[r2SCAN+rVV10] zinc-blende SiGe [F-43m], (110) surface, 3.9 Å film, hydrogen-capped: conduction band minimum below the vacuum level = 2.74 eV
[DFT-PBEsol] In2GaP3 [No. 156], (11-20) surface plane, 4.1 Å film: conduction band minimum below the vacuum level = 3.72 eV
[DFT-PBE] monoclinic HfO2 [P21/c], (010) surface, 10.4 Å film: conduction band minimum below the vacuum level = 1.89 eV; vs experimental value: HfO2 (phase not stated): electron affinity = 2.7 eV
[DFT-PBEsol] Mg2ZnO3 [No. 71], (001) surface plane, 4.5 Å film: conduction band minimum below the vacuum level = 3.58 eV
[PBE+D3(BJ)] Zn2PI [No. 160], two-dimensional crystal, 4 layers (remark: doubtful): conduction band minimum below the vacuum level = 3.02 eV
[HSE06@PBE] cubic ZnSe, (110) surface plane, 10.0 Å film: conduction band minimum below the vacuum level = 3.58 eV; vs experimental value: electron affinity = 4.12 eV ((110) face, photoemission ionisation energy minus band gap)
[HSE06@PBE] ordered In0.5Al0.5P [No. 156], (11-20) surface plane, 10.0 Å film: conduction band minimum below the vacuum level = 3.73 eV
[DFT-PBEsol] SiGeO4 [Cmmm], (010) surface, 6.2 Å film: conduction band minimum below the vacuum level = 5.72 eV
[PW91] Zn5S4Se [R3m], (11-20) surface, 7.8 Å film: conduction band minimum below the vacuum level = 3.54 eV
[r2SCAN+D3(BJ)-ATM] HfSiO4 [No. 65], (010) surface plane, 9.8 Å film: conduction band minimum below the vacuum level = 5.43 eV
[PBE+D3(BJ)] 12R-PbI2 [R-3m], sheet, 2 layers: conduction band minimum below the vacuum level = 3.76 eV
[PBE0@PBE] HfZrO4 [Pmmn], (010) surface, 3.5 Å film: conduction band minimum below the vacuum level = 1.30 eV
[PW91] wurtzite MgTe, (11-20) surface plane, 6.8 Å film: conduction band minimum below the vacuum level = 3.00 eV
[PBE+D3] α-cristobalite GeO2, (001) surface plane, 9.0 Å film: conduction band minimum below the vacuum level = 5.90 eV
[DFT-PBEsol] BaCd2CTe [No. 156], (11-20) surface plane, 8.8 Å film: conduction band minimum below the vacuum level = 3.26 eV
[PBE+D4] tolbachite (CuCl2), two-dimensional crystal, 2 layers: conduction band minimum below the vacuum level = 6.03 eV
[HSE06@PBE] cotunnite (PbCl2), (010) surface plane, 6.7 Å film: conduction band minimum below the vacuum level = 4.24 eV
[DFT-PBE] ordered GaSe0.5S0.5, two-dimensional crystal (remark: doubtful): conduction band minimum below the vacuum level = 3.89 eV
[hybrid DFT (HSE06)] GeTiO3 [R-3], sheet, 2 layers: conduction band minimum below the vacuum level = 3.53 eV
[DFT (r2SCAN)] ordered Hf0.5Ti0.5O2 [No. 13], (001) surface plane, 10.1 Å film: conduction band minimum below the vacuum level = 3.66 eV
[DFT-PBEsol] Cd3SeS2 [No. 44], (100) surface plane, 8.4 Å film: conduction band minimum below the vacuum level = 4.34 eV
[DFT-PBEsol] Cu2CdSnO4 [No. 12], (010) surface plane, 6.5 Å film: conduction band minimum below the vacuum level = 4.67 eV
[DFT (LDA)] 4H-SnSe2 [P63mc], sheet, 5 layers (remark: doubtful): conduction band minimum below the vacuum level = 5.83 eV; vs experimental value: SnSe2 (P-3m1): electron affinity = 5.18 eV (n-type)
[DFT-PBE] MgTiO3 [No. 12], (100) surface plane, 12.7 Å film: conduction band minimum below the vacuum level = 4.20 eV